Task: estimate the rVV10 result for monoclinic gallium telluride (space group C2/m).
Answer: computed least direct gap 0.42 eV
As measured, it has a band gap of 1.8 eV (layered, 0 K).

Q: What does r2SCAN give for half-Heusler LaPdBi?
A: The cohesive energy is 4.53 eV per atom.

Task: estimate the AM05 result for lacunar spinel GaV4Se8 (space group F-43m).
Answer: energy of formation -0.7 eV/atom

Q: What does r2SCAN0 give for orthorhombic cesium tetrachlorocuprate (space group Pnma)?
A: The volume is 33 Å³/atom.
As measured, Cs2CuCl4 (Pnma) has a volume of 32.86 Å³/atom (diffraction).

Q: What does optB88-vdW give for monoclinic Na7Co2O6 (space group C2/c)?
A: The spin moment of Co is 2.35 μB and the spin moment of O is 0.27 μB.

Task: estimate the r2SCAN result for indium nitride.
Answer: longitudinal speed of sound 5.59 km/s and Debye temperature 384 K
In experiments on it, the Debye temperature is 660 K (calorimetric, fit over narrow temperature range, heat capacity Debye fit).

Q: What does PBE+D3 give for monoclinic KBaB5O9 (space group P21/c)?
A: The energy of formation is -2.6 eV/atom.

Task: estimate the AFQMC result for FeSi-type osmium monosilicide (space group P213) (at the r²SCAN equilibrium geometry).
Answer: cohesive energy 7.13 eV per atom

Q: What does LDA give for monoclinic lithium carbonate (remark: of the electrons alone, at long wavelengths)?
A: The refractive index is 1.59 and the birefringence is 0.148.
Experimentally, it has a refractive index of 1.43 (monoclinic, at 589 nm, lower of two listed values).

Task: estimate the PBEsol result for CeMoO4Cl (space group Pc).
Answer: spin moment of Ce 0.53 μB and spin moment of Mo 0.01 μB

Q: What does r2SCAN give for hexagonal hafnium diboride?
A: The energy of formation is -1.1 eV/atom.
As measured, it has a formation enthalpy of -329 kJ/mol (298 K).

Q: What does HSE06, corrected for spin-orbit coupling give for calomel (mercurous chloride)?
A: The computed band gap is 4.1 eV.
Experimentally, it has a band gap of 3.5 eV.

Q: What does HSE06 give for orthorhombic copper cadmium germanium sulfide (at the r²SCAN equilibrium geometry)?
A: The computed band gap is 1.7 eV.
In experiments on Cu2CdGeS4 (Pmn21), the band gap is 2.05 eV (orthorhombic wurtzite-like, quoted from earlier experiment).

Task: estimate the vdW-DF-cx result for cobalt chromite spinel.
Answer: net moment 0.0 μB/atom
In the lab, CoCr2O4 (Fd-3m) shows a saturation moment per atom of 0.01143 μB (normal cubic spinel, single crystal, magnetometry).

Q: What does MS2 give for hexagonal barium manganite (space group P63mc)?
A: The spin moment of Mn is 2.26 μB.
When BaMnO3 (P63/mmc) is measured, the ordered moment is 1.31 μB (for Mn, 1.7 K, neutron powder diffraction).

Q: What does PBE+D3 give for CaTe2O5 (space group P21/c)?
A: The lattice constant a is 9.418 Å, the lattice constant b is 5.688 Å, the lattice constant c is 11.107 Å and the cell angle β is 115.28 degrees.